Simulation summary

ZrHf<sub>2</sub>N (space group No. 129) was studied in HSE12s, where its average volume per atom equals 17.5 A^3/atom.
ZnPbTi<sub>4</sub>N<sub>2</sub> (space group No. 187) was studied in r²SCAN+rVV10, where its average volume per atom equals 13.9 A^3/atom.
TaW3C2N2 (space group Cm) (+1.6% uniaxial strain along [001]) was studied in GGA-PBEsol, where its DOS within ~0.2 eV of E<sub>F</sub> equals 0.227 states/eV per atom, its ΔE vs. the undeformed cell equals 5.040 meV atom⁻¹ and its applied uniaxial stress (σ > 0 for tension) equals 9.763 GPa.
Mg7Ga (space group P-6m2) was studied in OFR2, where its average volume per atom equals 20.8 A^3/atom.
Within r²SCAN, NiRhF6 (space group R-3) (on the lattice of GeRhF6) is found to have a maximum local spin moment of 1.825 μB.
Within PET-MAD-S 1.6+D3(BJ) (machine-learned potential), Ga<sub>2</sub>Te<sub>5</sub> (space group No. 36) is found to have a G<sub>Hill</sub> of 12.89 GPa, a VRH Young's modulus of 31.78 GPa and a VRH Poisson's ratio of 0.233.
NaAlSTe (space group No. 24) was studied in GGA-PBEsol, where its theoretical energy band gap equals 2.58 eV.
Within BLYP, CdSc<sub>2</sub>CSn (space group No. 123) is found to have a compression modulus of 82 GPa.
Within rev-vdW-DF2, In2SeS (space group R3m) is found to have a directionally averaged hole effective mass (harmonic mean) of 0.136 m_e, a G<sub>Hill</sub> of 14.69 GPa, a VRH Young's modulus of 37.34 GPa, an elastic constant C<sub>11</sub> of 66.95 GPa and an elastic constant C<sub>12</sub> of 21.84 GPa.
Ca<sub>3</sub>Ir<sub>2</sub>O<sub>6</sub> (space group No. 167) was studied in GGA-PBEsol, where its E<sub>form</sub> equals -1.88 eV atom⁻¹.
C<sub>3</sub>H<sub>3</sub>N<sub>7</sub>O<sub>3</sub> (space group No. 2) (ε<sub>biax</sub> = +1.6% in the (100) plane) was studied in HSE06+D3, where its electron effective mass m* equals 8.03 m_e.
Within PET-OMat-S (machine-learned potential), CsHP<sub>2</sub>MoO<sub>9</sub> (space group No. 14) is found to have an average volume per atom of 16.6 A^3/atom. In experiments on it, the volume is 15.16 Å³/atom (diffraction).
Nb2CuCS2 (space group P3m1) was studied in OFR2, where its theoretical energy band gap equals 0.00 eV.
Within LDA, MoPt2Se6 (space group C2/m) is found to have a total magnetic moment per atom of 0.13 Bohr magnetons per atom.
KAu<sub>2</sub>P (space group No. 122) (+1.5% biaxial strain in (001), no Poisson relaxation) was studied in r²SCAN (remark: doubtful), where its theoretical energy band gap equals 1.10 eV.
Within LDA, cubic ScN (ε<sub>biax</sub> = +1% in the (001) plane) (remark: without LO-TO splitting) is found to have a highest optical phonon frequency at Γ of 341 cm-1. Experiment gives ScN (Fm-3m) a highest zone-centre phonon of 340.7 cm⁻¹ (film, spectroscopic ellipsometry).
Zn<sub>8</sub>S<sub>5</sub>Se<sub>2</sub>Te (space group No. 156) was studied in PET-OMAD-S (machine-learned potential), where its compression modulus equals 68 GPa.
H<sub>3</sub>PO<sub>4</sub> (space group No. 8) (pressurized to 2 GPa) was studied in r²SCAN+D3(BJ) (remark: doubtful), where its directionally averaged hole effective mass (harmonic mean) equals 2.684 m_e.
PbVS<sub>3</sub> (space group No. 36) (AFM, alternating (001) planes) was studied in LC-ωPBE, where its theoretical energy band gap equals 5.92 eV.
Within LDA, AlSBr (space group R3m) (remark: doubtful: it includes the strain energy of another functional's geometry) is found to have a total energy with respect to the P21/m structure of -5.11 meV atom⁻¹.
MoZn4Cd2 (space group I4/mmm) was studied in HSE, where its average volume per atom equals 18.1 A^3/atom.
Within SOGGA, Pd5Li (space group Cmmm) (on the lattice of Pd5Cu) is found to have a DOS within ~0.2 eV of E<sub>F</sub> of 1.184 states/eV per atom.
Mo<sub>2</sub>IrCo<sub>5</sub> (space group No. 38) (sheared by +0.75% between the [010] and [100] axes) was studied in PET-OMat-S (machine-learned potential), where its ΔE vs. the undeformed cell equals 0.221 meV atom⁻¹ and its shear stress equals 0.789 GPa.
SrRh<sub>2</sub>SiGe (space group No. 8) was studied in SG4, where its theoretical energy band gap equals 0.00 eV.